Computed values

We ran PBE+U on Zn2CdMn9O16 (C2) and found that its E_f is -2.0 eV per atom.
When Ti2RhAl (P4/mmm) is calculated with PBE, the E_f is -0.5 eV per atom.
When Ni2SO (P4/mmm) is calculated with PBEsol (remark: doubtful), the E_f is -0.3 eV per atom.
We ran PET-OMAD-S (machine-learned potential) on In3Ga2ScN6 (P3m1) and found that its E_f is -0.4 eV per atom.
When PtNi3Al4 (P4/mmm) is calculated with SevenNet-0 (machine-learned potential), the E_f is -0.7 eV per atom.
We ran PBEsol on ordered KCd0.5Zn0.5As (P-6m2) and found that its E_f is -0.4 eV per atom.
We ran LDA on ordered InGa0.5Al0.5O3 (P-6m2) (remark: doubtful: it includes the strain energy of another functional's geometry) and found that its E_f is -2.3 eV per atom.
When zinc-blende Sn0.5Ge0.5 is calculated with WC, the E_f is 0.0 eV per atom.
We ran PBEsol on Ti4SiN3 (P63/mmc) and found that its E_f is -1.7 eV per atom.
We ran PET-MAD-S 1.6 (machine-learned potential) on MgLiF3 (Cmcm) and found that its E_f is -3.5 eV per atom.
When PbSiBi2 (R3m) is calculated with PET-OMat-S (machine-learned potential), the E_f is 0.4 eV per atom.
We ran MACE-MPA-0 (machine-learned potential) on ordered WS0.25Te1.75 (P3m1) (remark: doubtful: it includes the strain energy of another functional's geometry) and found that its E_f is -0.2 eV per atom.
We ran r2SCAN on MnO (manganese monoxide) (R-3m) (remark: doubtful: it includes the strain energy of another functional's geometry) and found that its E_f is -1.9 eV per atom. As measured, MnO (Fm-3m) has a formation enthalpy of -385.2 kJ/mol (powder, tabulated thermochemical value).
When HfMo3N4 (C2/m) is calculated with PBEsol, the E_f is -1.1 eV per atom.
When In4CdAs4S (R3m) is calculated with SevenNet-0 (machine-learned potential), the E_f is -0.3 eV per atom.
When NbSSe (P3m1) is calculated with PBE+D3(BJ), the E_f is -1.0 eV per atom.
We ran PBEsol on thallium indium disulfide-III (P63/mmc) and found that its E_f is -0.6 eV per atom.
When AlBiSc2O6 (R3) is calculated with MACE-MPA-0 (machine-learned potential), the E_f is -2.9 eV per atom.
We ran LDA on Ti2SnPb3O9 (Pm) (remark: doubtful: it includes the strain energy of another functional's geometry) and found that its E_f is -2.3 eV per atom.
When CuSnO2 (P4mm) is calculated with PBEsol+D3(BJ) (remark: doubtful: it includes the strain energy of another functional's geometry), the E_f is -0.8 eV per atom.
When ordered Cd0.5Hg0.5S0.875Se0.125 (Pm) is calculated with RPBE, the E_f is -0.6 eV per atom.
We ran r2SCAN on ordered AlAs0.75Sb0.25 (Cm) and found that its E_f is -0.5 eV per atom.
We ran rSCAN on ordered CdSe0.5Te0.5 (Amm2) and found that its E_f is -0.5 eV per atom.
When MoHfN2 (P-3m1) is calculated with PBE, the E_f is -0.8 eV per atom.
When Fe21In2P6 (Fm-3m) is calculated with PBE, the E_f is -0.2 eV per atom.
When NiPt2ZrGe4 (Pm) is calculated with PBE (remark: doubtful: it includes the strain energy of another functional's geometry), the E_f is -0.4 eV per atom.
When ZnCd2S2Se (P3m1) is calculated with PBEsol (remark: doubtful: it includes the strain energy of another functional's geometry), the E_f is -0.6 eV per atom.
When alpha-NiS (P63/mmc) is calculated with PET-OMat-S (machine-learned potential), the E_f is -0.3 eV per atom. When it is measured, the formation enthalpy is -92.8 kJ/mol (NiAs type, 298 K).
We ran PBE on Sn2Mn2Fe (Pnma) and found that its E_f is 0.1 eV per atom.
When MoNbC2 (P4/mmm) is calculated with PET-MAD-S 1.6 (machine-learned potential), the E_f is -0.3 eV per atom.
When ordered CdBeS1.5Se0.5 (Pmm2) is calculated with LDA, the E_f is -0.8 eV per atom.
We ran LDA on MoZrN2 (P-3m1) (P-3m1 order with 8% unlike pairs) (remark: doubtful: it includes the strain energy of another functional's geometry) and found that its E_f is -1.2 eV per atom.